compound	space group	system	functional	remark	result	measured
Hf5Al6C9	P-3m1, no. 164	-	r2SCAN	-	ΔH_f -0.65 eV/atom	-
KZnH3	Pnma	-	r2SCAN	-	ΔH_f -0.23 eV/atom	-
Cs3Sb2Br9	P-3m1, no. 164	-	HSE06	-	calculated min. direct gap 2.38 eV	optical gap = 2.3 eV (powder)
ReGaSi	P4/nmm, no. 129	(110) slab	r2SCAN	-	γ_surf 2.15 J/m2	-
Li2MgSe2	R3m, no. 160	bands: hse06, direction: fastest, kelvin: 300, field: 100, length: 50, alpha: 0.63	ensemble Monte Carlo (on r2SCAN's valleys corrected by HSE06, with an input set by hand)	with an input chosen by hand	electron mobility parallel to the electric field (Monte Carlo) 240 cm² V⁻¹ s⁻¹	-
HfTi3O8	P-4m2	temperature: 300, mass of: Hf, mass: 47.9	Boltzmann equation in r2SCAN+U, with Hf's mass set to 47.9	-	κ_l,avg (300 K, BTE, r2SCAN+U, mass of one element modified) 4.88 W/(m K); κ_L along the highest-κ_L direction with one element's mass modified (BTE, r²SCAN+U, 300 K) 6.24 W/(m K); lowest directional κ_L at 300 K (r2SCAN+U, phonon BTE, one element's mass altered) 2.17 W/(m K); ratio of κ_ph in the most conductive direction to that in the least conductive at 300 K with one element assigned a different mass (BTE, r2SCAN with Hubbard U) 2.88; directionally averaged lattice thermal conductivity of the isotopically pure crystal at 300 K from the Boltzmann transport equation using r²SCAN+U, with an altered atomic mass for one element 4.89 W/(m K); mean phonon Γ/ω at 300 K (r2SCAN+U BTE, atomic mass of one species altered) 5.34 %	-
Li5NbO5	C2/m	-	HSE06	-	lattice contribution to the a-axis thermal conductivity at 300 K (HSE06 + BTE) 2.31 W/(m K); phononic thermal conductivity κ_ph parallel to the crystallographic b axis at 300 K from the BTE at the HSE06 level 5.36 W/(m K); BTE-predicted c-direction phonon thermal conductivity κ_ph at 300 K in HSE06 2.52 W/(m K); phonon MFP at 50% of cumulative κ_L at 300 K from the HSE06 Boltzmann transport equation 5.7 nm; average lattice thermal conductivity without isotope scattering at 300 K from the Boltzmann transport equation using HSE06 3.43 W/(m K); proportion of heat-carrying phonon scattering due to 4-phonon interactions at 300 K (Peierls-Boltzmann equation, HSE06 hybrid functional) 19.3 %	-
Cs3Cu5O4	C2/m, no. 12	temperature: 300	r2SCAN+U	-	lattice thermal conductivity along the most conductive direction at 300 K (BTE, r2SCAN+U) 0.50 W/(m K); r2SCAN+U BTE mean phonon thermal conductivity at 300 K neglecting phonon-isotope scattering 0.37 W/(m K); relative weight of four-phonon processes in the scattering of heat-conducting phonons at 300 K (r2SCAN+U Boltzmann transport) 24.7 %; thermal-conductivity-weighted median phonon mean free path Λ_50 at 300 K (Boltzmann transport, r2SCAN with Hubbard U) 1.2 nm; lattice thermal conductivity along the a axis at 300 K from the Boltzmann transport equation with r2SCAN+U 0.25 W/(m K); lattice thermal conductivity along the b axis at 300 K (BTE, r2SCAN+U) 0.35 W/(m K)	-
AlAsTe3	C2/m, no. 12	-	HSEsol	-	atomic volume 27.6 Å³ per atom	-
rutile PtO2	P4_2/mnm, no. 136	(110) slab	r2SCAN	-	γ_surf 1.28 J/m2	-
Zr3N4	Pnma, no. 62	-	HSE06	-	low-frequency dielectric constant 51.4	Zr3N4 (amorphous): static permittivity = 36 (film, grown by atomic layer deposition)
Rb10Cu2Cd3Sn3Sb2	Cmcm	-	Boltzmann equation in r2SCAN	-	r2SCAN BTE coherent share of κ_lat at 300 K 37.02 %; lattice thermal conductivity anisotropy ratio κ_max/κ_min at 300 K (BTE, r2SCAN) 1.32; smallest principal value of the lattice thermal conductivity tensor at 300 K from the Boltzmann transport equation with r²SCAN 0.36 W/(m K); mean fractional phonon linewidth at T = 300 K from r²SCAN Boltzmann transport calculations 5.68 %; average lattice thermal conductivity at 300 K (r2SCAN) 0.44 W/(m K)	-
Hf4AsN4Cl2	R-3m, no. 166	-	r2SCAN+rVV10	-	ΔH_f -1.91 eV/atom	-
LuTiTaO6	P2_1/c, no. 14	(001) slab	r2SCAN	-	γ_surf 1.24 J/m2	-
GeTe	Pnma, no. 62	-	r2SCAN+rVV10	-	shear modulus 14 GPa; modulus of elasticity 36 GPa	GeTe (R3m): shear modulus = 23.4 GPa (ultrasonic pulse-echo time of flight), Young's modulus = 50.9 GPa (resonant ultrasound spectroscopy at room temperature)
MgAl10N2O19	C2/m, no. 12	-	HSE06	-	calculated band gap E_g 2.64 eV	-
Be6Ge2SiO12	P-1	-	r2SCAN	-	atomic volume 9.3 Å³ per atom	-
Rb2AgInSb2	Ibam, no. 72	-	r2SCAN+rVV10	-	atomic volume 33.1 Å³ per atom	-
Cd17Ge2Te17	Pmm2, no. 25	gap: HSE06, wavelength: 589, thickness: 500	r2SCAN with spin-orbit coupling, by independent particles and with the shift to HSE06's gap, at long wavelengths	-	long-wavelength refractive index (IPA + SOC) 2.87; independent-particle birefringence in the long-wavelength limit including SOC 0.063	-
Sr2Bi2CuTi3O12	C2, no. 5	(110) slab	r2SCAN	-	γ_surf 0.94 J/m2	-
NaGaTe2	Cmc2_1, no. 36	-	DD-r2SCANH with spin-orbit coupling	-	DD-r2SCANH minimum direct gap minus fundamental gap 0.00 eV	-
Cr4Ti5GeO18	P-1, no. 2	-	HSE06, on the structure from r2SCAN+U	-	electronic contribution to the dielectric constant 5.28	-
AlTaO4	C2/m, no. 12	-	HSE06	-	calculated band gap E_g 5.78 eV	-
TaFe2Ru9Ga6	P-31m	-	r2SCAN	-	atomic volume 13.6 Å³ per atom	-